First-principles data

Compound & Space group & System & Method & Remark & Result & expt. \\
\hline
tetragonal BaMgO$_2$ & P4/nmm & - & EV93 & - & electron band mass 0.55 m0 & - \\
rhombohedral BaRh$_2$Cd & R-3m & - & DFT-PBEsol & doubtful & ⟨v$_F$⟩ 2.471 10⁵ m/s & - \\
ordered AgAlS$_{0.5}$Te$_{0.5}$Se & No. 5 & - & DFT (r2SCAN) & - & ΔE$_f$ -0.70 eV/atom & - \\
tetragonal SrRhGa & P4/nmm & - & DFT (r2SCAN) & - & softest optical mode frequency at q = 0 (negative if unstable) 93.06 cm⁻¹ & - \\
monoclinic ZrSnPtSe$_6$ & Cm & - & DFT (LDA) & - & calculated minimum direct energy gap 0.818 eV & - \\
Mg3ZnS2Se2 & C2 & - & DFT-PBEsol & - & highest Gamma-point phonon wavenumber of the calculated cell 339.6 cm⁻¹; mixing enthalpy with respect to I-42d Mg$_2$SSe and I-42d Zn$_2$SSe 9.241 meV per atom & - \\
cubic PdRhIn$_2$ & Fm-3m & - & BEEF-vdW & - & ΔE$_f$ -0.42 eV/atom & - \\
tetragonal Ti$_4$MoCu$_3$ & P4/mmm & - & BEEF-vdW & - & calculated bandgap energy 0.00 eV & - \\
tetragonal Ir$_4$Ga$_3$Zn & P4/mmm & - & DFT (r2SCAN) & - & 300 K lattice-scattering resistivity in the basal plane 4.777 μΩ·cm; phonon contribution to the c-axis resistivity at room temperature 5.648 μΩ·cm; λ$_{ep}$ 0.145; average distance an electron travels between collisions at room temperature 36.86 nm & - \\
trigonal KPtO$_6$I & P312 & - & DFT (LDA) & without LO-TO splitting & highest Γ-point phonon frequency 658 cm⁻¹ & - \\
orthorhombic aluminum tetraoxycarbide & Cmc2$_1$ & uniaxial ε_[001] = +2.25%, ε$_⊥$ = 0 & hybrid DFT (HSE06) & - & calculated bandgap energy 5.00 eV & - \\
rhombohedral CsBrF$_2$ & R-3m & - & GW (G₀W₀@r²SCAN) & - & calculated bandgap energy 7.03 eV & - \\
tetragonal Cd$_2$SnSiAs$_4$ & I-42m & uniaxial ε_[100] = +3.6%, ε$_⊥$ = 0 & DFT (LDA) & - & DOS within ~0.2 eV of E$_F$ 0.115 states/eV per atom; energy relative to the unstrained structure 8.515 meV per atom; uniaxial stress σ (positive in tension) 2.882 GPa & - \\
Ag$_2$BeGeSe$_4$ & #82 & - & DFT (r2SCAN) & - & softest optical mode frequency at q = 0 (negative if unstable) 26.24 cm⁻¹ & - \\
PbCd3Se3Te & Pmm2 & +3% biaxial strain in the (010) plane & DFT (r2SCAN) & - & lattice parameter along the a axis 4.613 Å; b-axis lattice constant 8.837 Å; unit-cell edge length c 6.634 Å; density 5.582 g cm⁻³; nearest-neighbor distance averaged over all atoms 2.730 Å; minimum distance from Se to its nearest neighbors 2.670 Å & - \\
TiRhCuGa & F-43m & -2.4% biaxial strain in the (111) plane & DFT (r2SCAN) & - & V/N 13.5 Å3/atom & - \\
monoclinic TiTa$_4$Mo & C2/m & - & PET-OMat-S (machine-learned potential) & without LO-TO splitting & highest Γ-point phonon frequency 223 cm⁻¹ & - \\
In2B2AsSb3 & P-4m2 & - & DFT-PBEsol & - & softest optical mode frequency at q = 0 (negative if unstable) 21.83 cm⁻¹ & - \\
MoPtAl2 & P4/mmm & on the lattice of MoCuAl2 & hybrid DFT (HSE06) & doubtful: differences from other cells or methods may come from unequal k-meshes, smearings or other settings; without LO-TO splitting & highest Γ-point phonon frequency 371 cm⁻¹ & - \\
Ru4GeSi3 & R3 & - & BEEF-vdW & - & V/N 13.6 Å3/atom & - \\
rhombohedral WIr$_3$O$_8$ & R-3 & - & DFT-PBEsol & - & DOS within ~0.4 eV of E$_F$ 0.328 states/eV per atom; Voigt–Reuss–Hill shear modulus 148.8 GPa; VRH-averaged elastic modulus E 387.1 GPa; c$_{11}$ 538.1 GPa; c$_{12}$ 203.4 GPa; c$_{13}$ 243.4 GPa & - \\
NaTbO2 & I41/amd & +1% biaxial strain in the (001) plane & DFT (r2SCAN) & - & softest optical mode frequency at q = 0 (negative if unstable) 90.25 cm⁻¹ & - \\
zinc-blende boron phosphide & F-43m & applied [110]–[001] shear of +3% & SevenNet-0 (machine-learned potential) & without LO-TO splitting & highest Γ-point phonon frequency 581 cm⁻¹ & unstrained BP (zinc blende, F-43m): highest zone-centre phonon = 794 cm⁻¹ (300 K, Raman scattering) \\
orthorhombic CaSnPb$_3$S$_5$ & Imm2 & - & DFT-PBEsol & - & ΔE$_f$ -0.86 eV/atom & - \\
trigonal Al$_2$BP$_3$ & P3m1 & - & PBEsol on HSE06 bands + SOC & - & electron mobility (directional average, 300 K) 438.3 cm2/V·s; μ$_e$ in the basal plane at room temperature 402.5 cm2/V·s; 300 K electron mobility along the crystallographic c-axis 509.8 cm2/V·s; mean μ$_e$ in the strained plane at room temperature 402.5 cm2/V·s; mobility of electrons along the normal to the strained plane at room temperature 509.8 cm2/V·s; Tr(μ$_h$)/3 at room temperature 188.9 cm2/V·s & - \\
hexagonal RbBC & P6$_3$/mmc & - & HSEsol & - & calculated bandgap energy 0.56 eV & - \\
tetragonal PtIn$_2$ & I4/mcm & - & N12 & - & ΔE$_f$ -0.42 eV/atom & - \\
orthorhombic NbMoSi$_2$ & Imm2 & - & DFT-PBEsol & - & DOS within ~0.2 eV of E$_F$ 0.591 states/eV per atom; ⟨v$_F$⟩ 3.252 10⁵ m/s; Voigt–Reuss–Hill shear modulus 74.14 GPa; VRH-averaged elastic modulus E 196.3 GPa; ħω_p (directional average) 3.603 eV; direction-averaged ρλ 15.17 10⁻¹⁶ Ω m² & - \\
Y2S3 & P-3m1 & - & DFT (LDA) & without LO-TO splitting & highest Γ-point phonon frequency 323 cm⁻¹ & - \\
monoclinic KNa$_3$S$_4$O$_{10}$ & Pm & - & BLYP & doubtful: it includes the strain energy of another functional's geometry & ΔE$_f$ -1.52 eV/atom & - \\
rhombohedral Bi$_2$Sb$_2$S$_3$Te$_3$ & R-3m & - & HSE06+D3(BJ) & - & ΔE$_f$ -0.29 eV/atom & - \\
tetragonal ScTiZn & P4/nmm & - & DFT (r2SCAN) & - & ρ × λ parallel to the c axis 50.84 10⁻¹⁶ Ω m² & - \\